Calculated properties

formula & space group & functional & atomic volume [Å3/atom] & measured \\
\hline
barium magnesium rhodium hydride (BaMg$_2$RhH$_8$) & P$\bar{3}$m1, #164 & r2SCAN+rVV10 & 10.9 & - \\
calcium magnesium zinc nitride (CaMgZnN$_2$) & P$\bar{3}$m1, #164 & r2SCAN meta-GGA & 12.7 & - \\
NaCl-type sodium bromide & - & r2SCAN+rVV10 & 25.6 & volume = 26.65 Å³/atom (305 K, diffraction) \\
SrHg$_2$Tl$_2$ intermetallic & I4/mmm, #139 & r2SCAN meta-GGA & 29.8 & - \\
Na(NH$_3$)I & P2$_1$/m, #11 & r2SCAN+rVV10 & 16.9 & - \\
CsNi3HgSe2 & R-3m & r2SCAN meta-GGA & 25.5 & - \\
LiHgCO$_3$ & P$\bar{1}$, #2 & HSE06 hybrid DFT & 13.6 & - \\
ScO(OH) (scandium oxyhydroxide) & R3m, #160 & r2SCAN+rVV10 & 10.4 & - \\